DFT-PBEsol predicts that ordered Sc0.5Al0.5N [P3m1, #156] (-3.6% uniaxial strain along [11-20], other dimensions held) has a computed smallest direct gap of 3.137 eV.

PBE0@PBE gives an ultrathin sheet of GaS a computed smallest direct gap of 4.353 eV.

HSE06+D3(BJ)-ATM+SOC gives InSb [F-43m] (on the lattice of GaSb) a computed smallest direct gap of 1.440 eV. When unstrained InSb (sphalerite, F-43m) is measured, the band gap is 0.18 eV (at Γ).

HSE06@PBE predicts that In6AlGaS8 [Amm2] (-1.2% biaxial strain in the (010) plane) has a computed smallest direct gap of 1.443 eV.

LAK predicts that Hf3Si3N8 [R3, #146] has a computed smallest direct gap of 3.499 eV.

PBE0@PBE gives ordered In0.5Ga0.5S [P-6m2, #187] a computed smallest direct gap of 2.469 eV.

HSE06@PBE gives LiOH [P4/nmm, #129] (-2% biaxial strain in the (001) plane) a computed smallest direct gap of 6.336 eV.

DFT-PBEsol gives GeSiC2 [P-4m2] a computed smallest direct gap of 1.748 eV.

B3LYP gives ScAsSe2Te [R3m, #160] (on the lattice of ScSbSe2Te) a computed smallest direct gap of 0.986 eV.

HSE06@PBE predicts that Be7HgTe8 [Pm, #6] has a computed smallest direct gap of 2.014 eV.

DFT-HSE06 gives ordered W0.5Mo0.5S2 [P-6m2, #187] a computed smallest direct gap of 2.100 eV. Measurements on W0.5Mo0.5S2 (alloy, P63/mmc) find a smallest direct gap of 1.92 eV (80 K, reflectance).

PBE0@PBE gives Pb2SbTaO6 [Amm2, #38] a computed smallest direct gap of 2.307 eV.

mBJ gives KBiSn2O6 [P4/mmm] a computed smallest direct gap of 3.902 eV.

GW (G0W0 from PBE) predicts that antifluorite SnMg2 [Fm-3m, #225] (at 6 GPa) has a computed smallest direct gap of 2.545 eV. As measured, SnMg2 (Fm-3m) at ambient pressure has a smallest direct gap of 1.2 eV.

DFT-HSE06 predicts that Al3Sc2YN6 [C2/m, #12] has a computed smallest direct gap of 1.831 eV.

GW (G0W0 from PBE) predicts that ordered Zr0.25Ti0.75O2 [P2/m, #10] has a computed smallest direct gap of 3.462 eV.

DFT-HSE06 gives YAl3N4 [Pm-3m] a computed smallest direct gap of 2.954 eV.

GW (G0W0 from PBEsol) predicts that ordered Mg0.5Hg0.5S [R3m, #160] has a computed smallest direct gap of 1.484 eV.

r2SCAN+rVV10 predicts that Li2GeWO6 [P4/m, #83] has a computed smallest direct gap of 2.780 eV.

DFT-HSE06 gives an ultrathin sheet of BiSbSe2Te (+4% uniaxial strain along a shortest lattice vector) a computed smallest direct gap of 1.544 eV.

DFT-PBE predicts that LaYO3 [P3m1] has a computed smallest direct gap of 4.441 eV.

DFT-r2SCAN predicts that AlGa2P3 [I-4m2, #119] (-2.4% biaxial strain in the (001) plane, other dimensions held) has a computed smallest direct gap of 2.160 eV.

DFT (LDA) gives ordered Cd0.5Zn0.5S0.5Se0.5 [P3m1, #156] (+3.6% uniaxial strain along [0001]) a computed smallest direct gap of 0.256 eV. Experimentally, Cd0.5Zn0.5S0.5Se0.5 (wurtzite, P63mc) has a band gap of 2.45 eV (film, 300 K, optical transmission).

HSE06@PBE gives ordered W0.5Mo0.5SSe [P3m1, #156] (+1.2% biaxial strain in the (0001) plane) a computed smallest direct gap of 1.973 eV. As measured, W0.5Mo0.5SSe (alloy, P63/mmc) has an optical gap of 1.74 eV (nanostructure, UV-Vis absorbance).

DFT (LDA) predicts that CdYCsSe3 [Cmcm, #63] has a computed smallest direct gap of 2.112 eV. Experimentally, CdYCsSe3 (Cmcm) has an optical gap of 2.54 eV (for light along the 11.1 Å axis, at an unstated temperature, by optical absorption, on a single crystal).

DFT-HSE06 gives HgPbSeTe [P6_3mc, #186] (+2.4% biaxial strain in the (0001) plane, other dimensions held) a computed smallest direct gap of 0.768 eV.

GFN1-xTB (tight binding) gives β-Si3N4 [P63/m] (+1.5% biaxial strain in the (0001) plane) a computed smallest direct gap of 4.844 eV. As measured, unstrained Si3N4 (cubic spinel, Fd-3m) has a band gap of 4.8 eV (powder, soft X-ray absorption and emission spectroscopy).

B3PW91 predicts that ordered BaSe0.5S0.5 [P4/mmm, #123] has a computed smallest direct gap of 3.331 eV.

GW (G0W0 from PBE) predicts that TiC [P3m1, #156] has a computed smallest direct gap of 0.753 eV.

GFN1-xTB (tight binding) predicts that 2H-WSe2 (+2% uniaxial strain along [1-100], other dimensions held) has a computed smallest direct gap of 1.822 eV. Measurements on unstrained WSe2 (2H, P63/mmc) find a smallest direct gap of 1.78 eV (single crystal, 117 K, A exciton series limit, n = 2 to 5, thickness above 200 nm, exciton absorption series).

HSE06@PBE predicts that MgAl2SiO6 [P-6m2] (at 3 GPa) has a computed smallest direct gap of 3.350 eV.

DFT-PBEsol predicts that ordered YTa0.5Nb0.5O4 [P2, #3] (at 8 GPa) has a computed smallest direct gap of 3.852 eV.